Simulation summary

## delafossite LaCuO₂, +2.4% equibiaxial strain in (0001), other strain components zero
DFT-HSE06 results
computed minimum vertical band gap: 3.909 eV
strain-induced change in total energy: 14.39 meV per atom
mean in-plane stress σ∥ (positive = tensile): 5.043 GPa

## SrInClBr2 [P21/m]
DFT-PBEsol results
volume: 32.4 Å³/atom

## cubic RbKO [F-43m]
DFT-PBEsol results
volume: 23.3 Å³/atom

## trigonal HfPbSe₃Te [P3m1]
DFT (LDA) results
formation energy from the elements: -0.54 eV per atom

## cubic aluminum antimonide [F-43m]
PET-MAD-S 1.6 (machine-learned potential) results
remark: without LO-TO splitting
highest optical phonon frequency at Γ: 305 cm-1
experiment: highest zone-centre phonon 319 cm⁻¹ (infrared reststrahlen reflectivity)

## monoclinic magnesium metastannate [P2₁/m], -0.8% strain applied along the [010] axis
DFT-HSE06 results
volume: 13.0 Å³/atom

## D03 Fe₃Ga [Fm-3m], at p = 4 GPa
DFT-r2SCAN results
a: 5.750 Å
ρ: 8.289 g cm⁻³
average nearest-neighbour interatomic distance: 2.490 Å
shortest Ga nearest-neighbour distance: 2.490 Å
longest Ga–neighbour distance in the first coordination sphere: 2.490 Å
volumetric change: -2.259 %
experiment: Fe3Ga (Fm-3m) at ambient pressure: a = 5.812 Å

## FeIr3 [P2/m]
MS1 results
electronic DOS in a window of about ±0.4 eV centered on the Fermi energy: 0.871 states/eV per atom
largest atomic spin magnetic moment: 3.126 μB

## rhombohedral ScBiSbInO₆ [R3]
DFT-PBEsol results
hole effective mass (harmonic mean over directions): 3.200 m0
GH: 32.70 GPa
E_VRH: 83.37 GPa
elastic stiffness coefficient c11: 153.3 GPa
elastic stiffness coefficient c12: 78.90 GPa
elastic stiffness coefficient c13: 17.93 GPa

## tetragonal LaLu₂Cu [P4mm]
SevenNet-l3i5 (machine-learned potential) results
GH: 16.79 GPa
E_VRH: 45.14 GPa
elastic stiffness coefficient c11: 75.08 GPa
elastic stiffness coefficient c12: 33.67 GPa
elastic stiffness coefficient c13: 37.74 GPa
elastic stiffness coefficient c33: 66.60 GPa

## Ti2Ru5Ir [Amm2]
HSEsol results
electronic DOS in a window of about ±0.2 eV centered on the Fermi energy: 0.659 states/eV per atom

## tetragonal Lu₂CrAuC [P4/mmm], at p = 4 GPa
r2SCAN+rVV10 results
magnetization M: 0.49 μ_B/atom

## triclinic LiSn₂Br₅ [P1]
DFT-HSE06 results
computed VBM–CBM gap: 2.44 eV

## Cu2HgSiSe4 [I-42m]
DFT-PBEsol results
GH: 25.07 GPa
E_VRH: 67.14 GPa
elastic stiffness coefficient c11: 92.23 GPa
elastic stiffness coefficient c12: 60.01 GPa
elastic stiffness coefficient c13: 59.16 GPa
elastic stiffness coefficient c33: 84.83 GPa

## orthorhombic Al₂BP₃ [Imm2]
DFT (LDA) results
computed minimum vertical band gap: 0.943 eV

## tetragonal K₂SF₄Cl₂ [I4/m]
evGW0@r2SCAN results
computed minimum vertical band gap: 4.868 eV

## GaTeS [Cmcm], at 4.5 GPa
DFT-PBEsol results
minimum optical phonon frequency ω_min at the Γ point (imaginary modes negative): -108.2 cm-1

## cubic Ru₇Al [Fm-3m]
DFT-r2SCAN results
remark: without LO-TO splitting
highest optical phonon frequency at Γ: 315 cm-1

## trigonal Zr₅VC₆ [P-3m1]
r2SCAN-L results
electronic DOS in a window of about ±0.4 eV centered on the Fermi energy: 0.268 states/eV per atom

## AlB2 [P6/mmm]
PBEsol+SOC results
electronic DOS in a window of about ±0.2 eV centered on the Fermi energy: 0.124 states/eV per atom

## orthorhombic RuMo₃CN [Imm2], same cell size and shape as TiMo₃CN
DFT-HSE06 results
electronic DOS in a window of about ±0.2 eV centered on the Fermi energy: 0.385 states/eV per atom

## In4AlP3N2 [Cm]
DFT-HSE06 results
electron effective mass: 0.08 m0

## cubic gold(I) sulfide [Pn-3m], at p = 2 GPa
DFT-HSE06 results
computed VBM–CBM gap: 2.88 eV

## tetragonal Fe₄Al₃ [I4/mmm]
r2SCAN+rVV10 results
electronic DOS in a window of about ±0.2 eV centered on the Fermi energy: 0.448 states/eV per atom
DOS spin polarization near EF: -19.75 %
largest atomic spin magnetic moment: 2.641 μB

## orthorhombic titanium monotelluride [Pnma]
optB86b-vdW results
volume: 21.2 Å³/atom
experiment: TiTe (P63/mmc): volume 20.34 Å³/atom (diffraction)

## tetragonal ZrPd₂Au [I4/mmm]
HISS+SOC results
volume: 16.5 Å³/atom

## HfTi2IrAu2Al3 [Amm2]
SevenNet-0 (machine-learned potential) results
GH: 12.74 GPa
E_VRH: 36.99 GPa
VRH Poisson's ratio: 0.452
aggregate compressional wave velocity VP: 3.829 km/s
polycrystalline transverse sound velocity: 1.131 km/s
Debye temperature (elastic): 148.0 K

## orthorhombic BaNiO₂ [Cmcm]
TPSSh results
computed minimum vertical band gap: 1.787 eV

## Ga7P4Sb3 [R3m]
r2SCANh results
computed minimum vertical band gap: 0.215 eV

## rhombohedral La₂CrNiO₆ [R-3]
DFT-r2SCAN results
remark: doubtful: the run may have ended in a false, metastable or unconverged electronic or spin state
minimum optical phonon frequency ω_min at the Γ point (imaginary modes negative): -691.2 cm-1

## tetragonal BaCdCu₂Zn [I-4m2]
DFT-PBEsol results
remark: doubtful: it relaxed to a cell whose proportions differ from the given one's by over 8%; without LO-TO splitting
highest optical phonon frequency at Γ: 162 cm-1

## monoclinic In₂Al₂N₃As [C2], same cell size and shape as In₂Al₂N₃P
evGW@r2SCAN results
computed VBM–CBM gap: 0.94 eV